compound & space group & functional & result & measured \\
\hline
orthorhombic MgZn$_{2}$S$_{3}$ & No. 36 & hybrid DFT (HSE06) & calculated direct gap E$_{g}$^dir 3.88 eV & - \\
TiCrC2 & P63/mmc & DFT (PBEsol) & ΔE$_{f}$ -0.51 eV/atom & - \\
rutile GeO2 & P42/mnm & DFT (r2SCAN) & volume per atom 9.3 A^3/atom & volume 9.20 Å³/atom (diffraction) \\
CrB-type YSi & - & DFT (r2SCAN) & bulk modulus K 93 GPa & - \\
GeSbSe & C2/m & r2SCAN+rVV10 & volume per atom 28.3 A^3/atom & - \\
MoFeMn$_{2}$O$_{6}$ & P1, #1 & r2SCAN+U & shear modulus of elasticity 62 GPa; elastic modulus 165 GPa & - \\
monoclinic Li$_{4}$Al$_{3}$Cr$_{3}$Sb$_{2}$O$_{16}$ & No. 8 & r2SCAN+U & ρ 4.66 g/cm^3; energy relative to competing phases -1 meV per atom & - \\
monoclinic Mg$_{3}$Ni$_{3}$MnO$_{8}$ & No. 12 & the RPA on the spins' coupling (on r2SCAN+U's orbitals) & E$_{AFM}$ − E$_{FM}$ (RPA) -65 meV per magnetic atom & - \\